CaCu3O4 (Pm-3n) by SevenNet-l3i5 (machine-learned potential) => formation energy per atom -1.21 eV/atom
LaPtGe2Si (I4mm) by OFR2 => formation energy per atom -0.81 eV/atom
Sn$_{6}$CuTe$_{2}$ (P$\bar{6}$2m) by PBEsol => formation energy per atom 0.01 eV/atom
GeSc$_{2}$S$_{2}$Te$_{2}$ (Imm2) by PET-MAD-S 1.6 (machine-learned potential) => formation energy per atom -1.20 eV/atom
ordered Hg$_{0.4}$Mg$_{0.6}$Se$_{0.6}$Te$_{0.4}$ (Cm) by r2SCAN => formation energy per atom -0.85 eV/atom
ordered Ta$_{0.5}$Nb$_{0.5}$W$_{3}$ (P4/mmm) by PET-MAD-S 1.6 (machine-learned potential) => formation energy per atom -0.05 eV/atom
TaAu$_{5}$ (Cmmm) by SCAN+rVV10 => formation energy per atom 0.00 eV/atom
CsAu2P (I41/amd) by r2SCAN => formation energy per atom -0.51 eV/atom
Ni$_{3}$Fe (I4/mmm) by PET-OMat-S (machine-learned potential) => formation energy per atom -0.07 eV/atom
Pb$_{2}$ZnSeTe$_{2}$ (I4/mmm) by PBEsol => formation energy per atom -0.26 eV/atom
Mo5Cr3 (Cmmm) by PBEsol => formation energy per atom 0.07 eV/atom
BaPb$_{2}$P$_{2}$O$_{8}$ (R3m) by LDA (remark: doubtful: it includes the strain energy of another functional's geometry) => formation energy per atom -2.53 eV/atom
Hf$_{5}$MoCu$_{2}$ (I4/mmm) by MACE-MPA-0 (machine-learned potential) => formation energy per atom -0.04 eV/atom
La$_{2}$NOCl (P3m1) by PBEsol => formation energy per atom -2.54 eV/atom
Ni4BSi (P4/mmm) by RPA@r²SCAN => formation energy per atom -0.17 eV/atom
YRh$_{6}$Ge$_{4}$ (P$\bar{6}$m2) by TPSS (remark: doubtful: it includes the strain energy of another functional's geometry) => formation energy per atom -0.77 eV/atom
HfTi2Se6 (C2/m) by optPBE-vdW => formation energy per atom -1.22 eV/atom
Ta$_{5}$Mo$_{3}$N$_{8}$ (Amm2) by rVV10 (remark: doubtful: it includes the strain energy of another functional's geometry) => formation energy per atom -0.74 eV/atom
Cd$_{2}$HgS$_{3}$ (I4/mmm) by PBEsol => formation energy per atom -0.37 eV/atom
ordered Li$_{3}$Pb$_{2}$Ta$_{0.5}$Nb$_{0.5}$N$_{4}$ (C2) by PET-MAD-S 1.6 (machine-learned potential) => formation energy per atom -0.49 eV/atom
H$_{4}$Hg$_{2}$N$_{2}$BrCl (Pmm2) by r²SCAN+D3(BJ) => formation energy per atom -0.42 eV/atom
IrGe (Pnma) by optB88-vdW => formation energy per atom -0.28 eV/atom; vs experimental value: formation enthalpy = -66.2 kJ/mol (by direct synthesis calorimetry)
W$_{4}$CoGaS$_{8}$ (F$\bar{4}$3m) by BEEF-vdW (remark: doubtful: it includes the strain energy of another functional's geometry) => formation energy per atom -0.53 eV/atom
La$_{2}$Fe$_{4}$RhB$_{4}$ (Fmmm) by AM05 (remark: doubtful: it includes the strain energy of another functional's geometry) => formation energy per atom -0.44 eV/atom